Pb₆SeSTe₄ (C2/m) by PET-MAD-S 1.6 (machine-learned potential) -> B_0 43 GPa
RbCu₂AgTeSe (Cm) by MACE-MPA-0 (machine-learned potential) -> cell volume per atom 31.9 Å³/atom
Si₇C (Amm2), sheared by +3.38% between the [100] and [001] axes by HSEsol -> lowest q = 0 optical phonon frequency ν_opt (minus sign if imaginary) 90.95 cm^-1
ordered Hg₀.₅Zn₀.₅Se₀.₅S₀.₅ (Cc), +2.4% strain along [010], no Poisson relaxation by HSE06 -> mean distance to the closest neighbouring atom 2.454 angstrom, d_min(Hg–first shell) 2.587 angstrom, maximum distance from Hg to its first-shell neighbors 2.680 angstrom
ordered Si₀.₅Ge₀.₅ (P3̄m1), (0001) biaxial strain, ε = +1.5% by TPSS -> E_strain -0.687 meV atom⁻¹, average in-plane stress (tensile positive) 2.920 GPa
CuTa2Sb3 (P-4m2) by PBEsol -> lowest q = 0 optical phonon frequency ν_opt (minus sign if imaginary) 85.12 cm^-1
Li₂MgGeTe₄ (I4̄), (001) biaxial strain, ε = -1% by r²SCAN -> cell volume per atom 31.3 Å³/atom
ZrGeO4 (Cmmm) by SevenNet-0 (machine-learned potential) (remark: without LO-TO splitting) -> top zone-centre optical mode 750 cm^-1; vs measured: ZrGeO4 (I41/a): highest zone-centre phonon 802 cm⁻¹ (powder, Raman spectroscopy)
Hf₂ZrN₂ (C2/m) by HSE06 -> cell volume per atom 14.0 Å³/atom
Hf2VPt (P4/mmm) by OFR2 -> cell volume per atom 17.3 Å³/atom
ZrTiPt (Imma) by PBEsol -> bulk resistivity at room temperature 62.6 μΩ-cm
Y2ScInN4 (Cmmm), +2.4% biaxial strain in the (001) plane, other dimensions held by TM -> E_strain 18.50 meV atom⁻¹, average in-plane stress (tensile positive) 9.245 GPa
Ti₂NbAl₅ (I4/mmm) by LDA -> DOS within ~0.2 eV of E_F 0.603 states/eV per atom
Sc₆Sn₂O (P3̄m1) by PBEsol (remark: without LO-TO splitting) -> top zone-centre optical mode 410 cm^-1
Rb₂MgCl₂Br₂ (I4/mmm) by MACE-MPA-0 (machine-learned potential) -> B_0 18 GPa
Ti3Ag2NiGaAl2 (Amm2) by r²SCAN -> formation energy -0.28 eV per atom
Sc₂Pd₂HgAu (Amm2) by MS-PBEl -> formation energy -0.84 eV per atom
Nb₅Cr (Cmmm), (010) biaxial strain, ε = -3.6% by SevenNet-l3i5 (machine-learned potential) (remark: without LO-TO splitting) -> top zone-centre optical mode 225 cm^-1
NbAu₆Ga (P4/mmm) by HSE06 -> calculated band-gap energy 0.00 eV
zinc-blende HgSe (F4̄3m), (110) biaxial strain, ε = -1% by Stillinger-Weber (force field) -> E_strain 1.426 meV atom⁻¹, average in-plane stress (tensile positive) -0.814 GPa
Na3SbS2Se2 (Fmm2) by r²SCAN -> ε_s 13.5
Hf3TiO8 (I-42m) by HSE06 -> lowest q = 0 optical phonon frequency ν_opt (minus sign if imaginary) 60.02 cm^-1
monoclinic ZnWO₄ by SevenNet-0 (machine-learned potential) -> cell volume per atom 11.6 Å³/atom; vs measured: volume 11.07 Å³/atom (293 K, diffraction)
B19 WIr (Pmma), (100) biaxial strain, ε = -1.5% by PET-OMat-S (machine-learned potential) -> E_strain 13.24 meV atom⁻¹, average in-plane stress (tensile positive) -9.892 GPa
CsNa₂LaI₆ (R3) by r²SCAN -> density 3.918 g/cm^3, mean distance to the closest neighbouring atom 3.256 angstrom, lattice constant a 8.336 angstrom, unit-cell parameter c 22.80 angstrom, ⟨d_NN⟩ (Cs site, 6-fold coordination) 3.882 angstrom
Sr₂LaTaO₆ (R3̄), cell parameters taken from Ba₂LaTaO₆ by PBEsol -> calculated band-gap energy 3.61 eV
MoCr₇ (I4/mmm), (001) biaxial strain, ε = +1% by HSE06 -> calculated band-gap energy 0.00 eV
MgZnSnO₄ (Imma) by PBEsol -> shear modulus (VRH average) 70.69 GPa, aggregate Young's modulus Y (VRH) 182.8 GPa, VRH Poisson's ratio 0.293, polycrystalline P-wave velocity 6.552 km/s, polycrystalline transverse sound velocity 3.546 km/s
Au2SiS3 (Cc) by HSEsol+SOC -> calculated min. direct gap 2.795 eV, harmonic mean of the directional hole effective masses 0.615 mₑ
ScSb2 (I4/mcm) by HSEsol (remark: without LO-TO splitting) -> top zone-centre optical mode 271 cm^-1
Hf₄CN (Cmmm) by r²SCAN -> DOS within ~0.2 eV of E_F 0.410 states/eV per atom, intraband plasma frequency ω_p (isotropic average) 4.219 eV, mean ρ_0 × λ over crystal directions 14.60 10⁻¹⁶ Ω m²
infinite-layer SrCuO₂ (P4/mmm), +3.6% strain along [110], no Poisson relaxation by r²SCAN -> mean distance to the closest neighbouring atom 2.149 angstrom, d_min(O–first shell) 1.989 angstrom, maximum distance from O to its first-shell neighbors 1.989 angstrom